Calculated properties

Formula	Space group	Case	Method	Remark	Result	measured
α-ferrous sulfate	-	-	DFT (PBE)	-	calculated minimum vertical gap between the valence and conduction bands 0.21 eV	-
anhydrite-type sodium perchlorate	-	-	diffusion Monte Carlo on cohesion (with LDA's fixed nodes, against r2SCAN)	-	DMC correction to the cohesive energy -0.15 eV/atom	-
Tb3Ca2Si3	P6_3/mcm	-	DFT (r2SCAN)	4f moments left out	maximum local magnetic moment 0.07 μB; saturation magnetisation μ_0M_s 0.05 T; magnitude of the spin polarization at the Fermi level 14 %; energy advantage of parallel spin alignment over the best alternative arrangement 29 meV per magnetic atom	-
Li3AuS2	Ibam	-	DFT (r2SCAN)	-	mass density 4.56 g/cm³; signed distance to the hull of all other phases (positive above) -6 meV per atom; atomization energy per atom 3.52 eV/atom	-
copper(I) bromide-IV	P4/nmm	-	rev-vdW-DF2	-	formation energy -0.24 eV/atom	CuBr (F-43m): formation enthalpy -104.6 kJ/mol, or -0.5421 eV/atom (298 K)
MoGdO4Cl	C2/m	-	r2SCAN+rVV10	-	volume 17.6 Å³/atom	-
beryllium iodide (BeI2)	I-42d	-	r2SCAN+rVV10	-	mass density 4.54 g/cm³; signed distance to the hull of all other phases (positive above) 6 meV per atom; atomization energy per atom 2.91 eV/atom	BeI2 (phase not stated): density 4.325 g/cm³, cohesive energy 2.52 eV per atom (heats of formation)
magnesium gallium selenide (MgGa2Se4)	I-4	-	hybrid DFT (HSE06)	-	calculated energy band gap 2.97 eV	band gap 2.96 eV (defect chalcopyrite-like, tetragonal, powder, 300 K, UV-Vis-NIR diffuse reflectance)
TaBa2TlO6	Fm-3m	-	DFT (r2SCAN)	-	mass density 8.38 g/cm³; atomization energy per atom 5.79 eV/atom	-
sodium niobate (NaNbO3)	Im-3	-	DFT (r2SCAN)	-	volume 11.8 Å³/atom	NaNbO3 (Pbcm): volume 11.89 Å³/atom (diffraction)
NbRe2Sb	Fm-3m	-	r2SCAN+rVV10	-	magnetic moment 0.00 Bohr magnetons per atom	-
B1 barium telluride	-	start: HSE06	GW (G0W0 from HSE06)	-	calculated energy band gap 3.16 eV	-
PdMg2Sb	Fm-3m	-	r2SCAN+rVV10	-	magnetic moment 0.00 Bohr magnetons per atom	-
LuCuOSe	P4/nmm	-	hybrid DFT (HSE06)	-	calculated minimum vertical gap between the valence and conduction bands 2.15 eV; mass density 8.64 g/cm³; signed distance to the hull of all other phases (positive above) -4 meV per atom	-
lithium perchlorate (LiClO4)	I-42m	-	HSEsol	-	magnetic moment 0.00 Bohr magnetons per atom	-
PaTh3O8	Cmmm	-	r2SCANh	-	calculated energy band gap 1.73 eV	-
MgNiF6	R-3	-	r2SCAN+U	-	mass density 3.73 g/cm³; signed distance to the hull of all other phases (positive above) -45 meV per atom	-
Ag2PtBr4	Cmce	-	r2SCAN+rVV10	-	formation energy -0.35 eV/atom	-
AgK2P	Cmcm	-	DFT (r2SCAN)	-	magnetic moment 0.00 Bohr magnetons per atom	-
CuN2I2	C2/m	-	DFT (r2SCAN)	-	volume 30.8 Å³/atom	-
Ti3F11	C2	-	r2SCAN+U	-	formation energy -3.52 eV/atom	-
TiCsF5	Immm	-	DFT (r2SCAN)	-	magnetic moment 0.00 Bohr magnetons per atom	-
WMnNiO6	P-31c	-	DFT (PBE)	-	mass density 6.98 g/cm³; atomization energy per atom 5.60 eV/atom	-
Mn2NaBr6	C2/m	-	DFT (PBE)	-	volume 29.4 Å³/atom	-
PtBaSi3	I4mm	-	DFT (PBE)	-	mass density 6.96 g/cm³; signed distance to the hull of all other phases (positive above) -40 meV per atom; atomization energy per atom 4.84 eV/atom; total density of states (TDOS) at EF 0.34 per eV per atom	-
Zr8Fe4B	Fd-3m	-	DFT (PBEsol)	-	mass density 7.25 g/cm³; total density of states (TDOS) at EF 0.93 per eV per atom	-
indium antimonate (InSbO4)	I4_1md	-	DFT (r2SCAN)	-	formation energy -1.68 eV/atom	-
NaCoGeO4	P-6	no spin	DFT (r2SCAN)	-	mass density 5.57 g/cm³; atomization energy per atom 4.68 eV/atom	-
bismuth sulfide (Bi2S3)	R-3m	-	HSE06+D3	-	magnetic moment 0.00 Bohr magnetons per atom	-
Li5Cu9Al2Si4	P-4m2	-	DFT (r2SCAN)	-	magnetic moment 0.00 Bohr magnetons per atom	-
Bi2MnBa2	Ibam	double counting: following, kelvin: 600	PBEsol+DMFT at 600 K, paramagnetic	-	PM-phase electronic gap within DMFT 0.3 eV; maximum single-axis long-lived local moment of the paramagnetic phase from DMFT 4.7 μB; largest single-axis instantaneous local moment from dynamical mean-field theory 4.77 μB	-
tin thiohypodiphosphate (Sn2P2S6)	Cc	-	r2SCAN+rVV10	-	formation energy -0.41 eV/atom	-